Simulation summary

In experiments on NbTa (alloy, Im-3m), the electron–phonon coupling constant is 0.78 (by McMillan's formula, from measured Tc and Debye temperature). According to PBEsol, NbTa (Cmmm) has an electron-phonon coupling constant λ of 1.100 and an electrons' mean free path at 300 K of 3.036 nm.
At the PBEsol level, tetragonal Al$_2$BAs$_3$ (No. 119) shows a bulk modulus of 86 GPa.
According to PBEsol, CaYPt2 (P4/mmm) (+1.5% uniaxial strain along [001]) (remark: doubtful) has a mean Fermi velocity of 6.739 10⁵ m/s.
At the HSE06+D3(BJ) level, triclinic AuSH (No. 2) shows a calculated band gap of 1.0 eV.